First-principles data

hexagonal PdAg (space group P$\bar{6}$m2, hexagonal) by DFT-PBEsol -> theoretical band gap 0.00 eV
NaInSe2 (space group I-42d), on the lattice of NaGaSe2 by DFT-PBEsol (remark: without LO-TO splitting) -> top optical phonon 254 cm⁻¹
monoclinic TaMo$_{2}$N (space group C2/m, monoclinic) by PBEsol+DMFT -> largest lasting moment of a d shell in the paramagnet 0.000 μB, largest instantaneous moment of a d shell 1.737 μB, mass enhancement of the quasiparticles 1.087
monoclinic MgCu$_{2}$SiTe$_{3}$Se (space group Cm, monoclinic) by PET-OMat-S (machine-learned potential) -> volume 26.8 Å³ per atom
orthorhombic Be$_{3}$CdSe$_{2}$Te$_{2}$ (space group Fmm2, orthorhombic) by DFT-PBEsol -> longitudinal speed of sound in a polycrystal 4.490 km/s, transverse speed of sound in a polycrystal 2.511 km/s, elastic Debye temperature 297.4 K
Sn3PbS8 (space group R-3) by PET-OMat-S (machine-learned potential) -> elastic Debye temperature 163.2 K
tetragonal SnSi$_{4}$C$_{5}$ (space group I$\bar{4}$m2, tetragonal) by DFT-r2SCAN -> volume 11.3 Å³ per atom
tetragonal Fr$_{2}$MoOBr$_{5}$ (space group I4mm, tetragonal) by DFT-HSE06 -> energy of formation -1.50 eV per atom
Ag2InBSe4 (space group I-4) by DFT (LDA) -> theoretical band gap 0.32 eV
WCdCa2O6 (space group R3) by DFT-PBEsol -> static permittivity 18.4
monoclinic Sr$_{2}$WO$_{5}$ (space group C2/c, monoclinic), -1.2% biaxial strain in the (001) plane by DFT-r2SCAN -> volume 14.4 Å³ per atom
cubic ZrIrPdAl (space group F$\bar{4}$3m, cubic) by mBEEF -> energy of formation -0.97 eV per atom
Ga4AlN5 (space group I-4) by DFT (LDA) -> theoretical smallest direct gap 2.398 eV [lab value: Al0.2Ga0.8N (alloy, wurtzite, P63mc): band gap = 3.88 eV (film, 295 K, optical transmission)]
monoclinic Sb$_{4}$Se$_{4}$ICl$_{3}$ (space group Cm, monoclinic) by rVV10 -> volume 30.3 Å³ per atom
tetragonal CaAuCuSi$_{2}$ (space group I$\bar{4}$m2, tetragonal) by SCAN -> energy of formation -0.53 eV per atom
monoclinic Ba$_{2}$CdC$_{3}$N$_{6}$ (space group C2/m, monoclinic) by BLYP -> volume 18.9 Å³ per atom